Within r2SCAN+rVV10, ZnAl₂Te [P4/mmm] is found to have a volume of 21 Å^3/atom.

Within r²SCAN, PmTaO₄ [P2₁/c] is found to have a volume of 13 Å^3/atom.

Within r²SCAN, Ti3Cd2 [I4/mmm] is found to have a volume of 18 Å^3/atom.

Within r²SCAN, MgCu₄In [F-43m] is found to have a volume of 14 Å^3/atom.

Li₂NiP₂ [I-4m2] was studied in r²SCAN, where its volume equals 13 Å^3/atom.

Be2(SCN)2S [P-3m1] was studied in r2SCAN+rVV10, where its volume equals 16 Å^3/atom.

Within r²SCAN, Li2Sc2Zr2Pt5 [I4/mmm] is found to have a volume of 17 Å^3/atom.

Within r²SCAN, SrTa₂O₆ [Pbam] is found to have a volume of 13 Å^3/atom. In experiments on SrTa2O6 (Pnma), the volume is 13.12 Å³/atom (diffraction).

Within r²SCAN, InGaS2 [Pmn21] is found to have a volume of 23 Å^3/atom.

Within r²SCAN, La₇Al [P-6m2] is found to have a volume of 34 Å^3/atom.

Ti₄AlPN₂ [P-6m2] was studied in GGA-PBEsol, where its volume equals 12 Å^3/atom.

Within r2SCAN+rVV10, Cs₂HfSe₂S [Cmcm] is found to have a volume of 36 Å^3/atom.